Computed values

Li<sub>5</sub>InS<sub>4</sub> (space group I222) by r2SCAN meta-GGA → volume 19.6 Å³ per atom
MgCoFeO<sub>4</sub> (space group Imma) by HSE06 hybrid DFT → site magnetic moment (max.) 3.98 μ_B, magnetic polarization J 0.16 T, lowest energy among non-FM spin configurations, referenced to FM -306 meV per magnetic atom
NiMnF<sub>6</sub> (space group R-3) by r2SCAN meta-GGA → crystallographic density D<sub>x</sub> 4.14 g/cc, E<sub>compound</sub> − E<sub>competing</sub> phases -76 meV atom⁻¹, E<sub>coh</sub> per atom 4.17 eV atom⁻¹
Pt<sub>7</sub>Cu (space group Fm-3m) by GGA-PBE → modulus of elasticity in shear 72 GPa, Young's modulus of elasticity 197 GPa
johannsenite (CaMnSi<sub>2</sub>O<sub>6</sub>) by r²SCAN+U+rVV10 → site magnetic moment (max.) 4.21 μ_B, magnetic polarization J 0.00 T, lowest energy among non-FM spin configurations, referenced to FM -10 meV per magnetic atom
thorium oxyselenide (ThOSe) (space group P4/nmm) by r2SCAN meta-GGA → volume 19.2 Å³ per atom; vs expt.: volume 19.10 Å³/atom (diffraction)
RhPtAl<sub>2</sub> (space group P2<sub>1</sub>) by r2SCAN meta-GGA → computed energy band gap 0.00 eV
LaNiO<sub>3</sub> (space group R-3c) by r²SCAN+U → volume 11.4 Å³ per atom; vs expt.: volume 11.30 Å³/atom (diffraction)